{"compound": "Ni₃Lu₂Si₅", "space_group": "Ibam, orthorhombic", "system": "-1% [010] uniaxial strain", "experimental value": "Ni3Lu2Si5 (Ibam): a = 9.604, b = 11.014, c = 5.512 Å (powder, X-ray diffraction, on the paper's own axes)", "method": "PBE", "lattice constant a [Å]": 9.604, "lattice constant b [Å]": 10.84, "lattice constant c [Å]": 5.626, "density [g/cm³]": 7.556, "mean distance to the nearest neighbour [Å]": 2.380, "shortest distance from Si to its first shell of neighbours [Å]": 2.242}
{"compound": "Cu3TaTe4", "space_group": "P-43m", "method": "PBE", "volume [Å³/atom]": 27.1}
{"compound": "Si2N2O", "space_group": "Cmc21", "system": "+1.2% uniaxial strain along [100]", "method": "PBE", "calculated smallest direct gap [eV]": 5.061}
{"compound": "rhombohedral FeF₃", "experimental value": "ordered moment 4.45 μB (rhombohedral, for Fe, neutron diffraction)", "method": "r2SCAN", "largest spin moment on one atom [μB]": 4.211}
{"compound": "Co₃PtSi₄", "space_group": "R3, rhombohedral", "method": "GFN1-xTB (tight binding)", "shear modulus (Hill average) [GPa]": 49.86, "Young's modulus (Hill average) [GPa]": 134.3, "elastic constant C11 [GPa]": 221.9, "elastic constant C12 [GPa]": 124.0, "elastic constant C13 [GPa]": 110.4, "elastic constant C33 [GPa]": 186.5}
{"compound": "AlB₄N₅", "space_group": "R3m, rhombohedral", "method": "GFN1-xTB (tight binding)", "lowest optical phonon at the zone centre (negative if imaginary) [cm⁻¹]": 162.7}
{"compound": "Zn₃HgCdS₅", "space_group": "R3m, rhombohedral", "system": "under biaxial strain of -1.5% in the (11-20) plane", "method": "PBEsol", "lattice constant c [Å]": 47.94, "density [g/cm³]": 5.252, "mean distance to the nearest neighbour [Å]": 2.358, "shortest distance from Zn to its first shell of neighbours [Å]": 2.298, "longest distance from Zn to its first shell of neighbours [Å]": 2.366, "strain normal to the (11-20) plane [%]": 1.596}
{"compound": "AlInCu₂O₄", "space_group": "P-3m1, trigonal", "method": "MACE-MPA-0 (machine-learned potential)", "lowest optical phonon at the zone centre (negative if imaginary) [cm⁻¹]": 48.39}
{"compound": "L12 Ir₃Ta", "space_group": "Pm-3m, cubic", "method": "MACE-MPA-0 (machine-learned potential)", "bulk modulus [GPa]": 392}
{"compound": "wurtzite InN", "space_group": "P6₃mc, hexagonal", "system": "+2.4% [0001] uniaxial strain", "experimental value": "unstrained InN (P63mc): volume 15.39 Å³/atom (diffraction)", "method": "GFN1-xTB (tight binding)", "volume [Å³/atom]": 17.6}
{"compound": "NiMnCs₂I₆", "space_group": "P-3m1, trigonal", "method": "PBE", "largest spin moment on one atom [μB]": 4.302}
{"compound": "AlBN₂", "space_group": "R3m, rhombohedral", "method": "PET-OMAD-S (machine-learned potential)", "energy of formation [eV/atom]": -1.06}
{"compound": "Sn₂AuCu₂Ag", "space_group": "I4mm, tetragonal", "method": "PBEsol", "lattice constant a [Å]": 4.114, "lattice constant c [Å]": 12.64, "density [g/cm³]": 10.39, "mean distance to the nearest neighbour [Å]": 2.674}
{"compound": "CoI₂", "system": "2D form", "method": "PBEsol", "remark": "without LO-TO splitting", "top optical phonon [cm-1]": 208}
{"compound": "AlAuNCl", "space_group": "R3m, rhombohedral", "method": "PBE", "density of states within about 0.2 eV of the Fermi level [states/eV per atom]": 0.527, "mean Fermi velocity [10⁵ m/s]": 2.069}
{"compound": "TaPbSe2", "space_group": "P-6m2", "system": "-3% uniaxial strain along [11-20]", "method": "r2SCAN", "lowest optical phonon at the zone centre (negative if imaginary) [cm⁻¹]": 21.79}